Q: What does rVV10 give for Ge₃HfNb₂O₉ (P4mm)?
A: The calculated VBM–CBM gap is 0.00 eV.

Task: estimate the LDA (VWN) result for BeCl2 (Fm-3m).
Answer: calculated VBM–CBM gap 1.85 eV

In experiments on Li2La2Ti3O10 (I4/mmm) at ambient pressure, the band gap is 3.64 eV (powder).
Q: What does DFT-PBEsol give for lithium lanthanum titanium oxide (Li₂La₂Ti₃O₁₀) (I4/mmm) (at 8 GPa)?
A: The calculated VBM–CBM gap is 1.94 eV.

Q: What does DFT-HSE06 give for a sheet of WSSe?
A: The calculated VBM–CBM gap is 2.39 eV.

Task: estimate the DFT-PBEsol result for ordered Hf₀.₅Zr₀.₅O₂ (Pmmn) (-2% biaxial strain in the (001) plane).
Answer: calculated VBM–CBM gap 4.27 eV

Q: What does DFT-r2SCAN give for double perovskite Cs₂NaYCl₆?
A: The calculated VBM–CBM gap is 5.65 eV.

Task: estimate the HSE06@PBE result for Sr3Hf2ZrO9 (P4/mmm) (+1.5% biaxial strain in the (001) plane).
Answer: calculated VBM–CBM gap 5.26 eV

When unstrained WS2 (P63/mmc) is measured, the band gap is 1.49 eV (scanning tunnelling spectroscopy).
Task: estimate the GFN1-xTB (tight binding) result for tungsten sulfide (WS₂) (P6₃/mmc) (+1.5% uniaxial strain along [1-100]).
Answer: calculated VBM–CBM gap 1.73 eV

Q: What does HSE03 give for K₆Si₂O₇ (P2₁/c)?
A: The calculated VBM–CBM gap is 4.99 eV.

When unstrained SnO2 (P42/mnm) is measured, the band gap is 3.5 eV (approximate).
Q: What does PBE0 give for anatase-type SnO2 (I41/amd) (on the lattice of ZrO2)?
A: The calculated VBM–CBM gap is 3.86 eV.

Task: estimate the DFT-PBEsol result for TaSbO₅ (I4mm) (at 20 GPa) (remark: doubtful).
Answer: calculated VBM–CBM gap 1.42 eV

Task: estimate the HSE06@PBE result for Na₂Li₂OTe (R3m).
Answer: calculated VBM–CBM gap 1.73 eV

Task: estimate the GFN1-xTB (tight binding) result for GeC₅ (P3m1) (+1.2% biaxial strain in the (0001) plane).
Answer: calculated VBM–CBM gap 2.03 eV

Task: estimate the GW (G₀W₀@PBE) result for aluminum tantalum oxide (AlTaO₄) (P4̄m2) (at 4 GPa).
Answer: calculated VBM–CBM gap 4.66 eV

Q: What does DFT-HSE06 give for ordered GeS₀.₃₇₅Se₀.₆₂₅ (C2/m)?
A: The calculated VBM–CBM gap is 0.15 eV.

Q: What does DFT-PBEsol give for cobalt copper telluride (CoCuTe₄) (P2₁/c) (+3% biaxial strain in the (001) plane, other dimensions held)?
A: The calculated VBM–CBM gap is 0.00 eV.

Measurements on unstrained GeO2 (rutile, P42/mnm) find a band gap of 4.68 eV (10 K, optical absorption).
Q: What does DFT-PBEsol give for rutile GeO₂ (+1.6% uniaxial strain along [100], other dimensions held)?
A: The calculated VBM–CBM gap is 1.41 eV.

Q: What does DFT-HSE06 give for Ti2VS2Se4 (P3m1)?
A: The calculated VBM–CBM gap is 0.00 eV.

Experiment gives GaSb (P63mc) a band gap of 0.84 eV (nanostructure, monochromated valence EELS onset).
Task: estimate the DFT-PBEsol result for 2H-GaSb (-1.5% uniaxial strain along [0001]).
Answer: calculated VBM–CBM gap 0.00 eV

Task: estimate the GW (G₀W₀@PBEsol) result for ordered MoSe₀.₅Te₁.₅ (P3m1) (+2.4% biaxial strain in the (0001) plane).
Answer: calculated VBM–CBM gap 0.65 eV

Q: What does DFT (LDA) give for Nb3VC2 (P3m1)?
A: The calculated VBM–CBM gap is 0.00 eV.

Q: What does DFT-HSE06 give for Na₂CaH₂Cl₂ (P4/mmm)?
A: The calculated VBM–CBM gap is 3.83 eV.

Task: estimate the DFT-PBEsol result for a sheet of GeSe (+6% uniaxial strain along a shortest lattice vector) (remark: doubtful: the k-points may have missed a band edge, or a crossing of bands).
Answer: calculated VBM–CBM gap 0.52 eV

In experiments on unstrained PdSe2 (distorted pyrite-type orthorhombic, Pbca), the band gap is 0.4 eV.
Task: estimate the r2SCAN+rVV10 result for pyrite-type PdSe₂ (-0.8% biaxial strain in the (111) plane).
Answer: calculated VBM–CBM gap 0.00 eV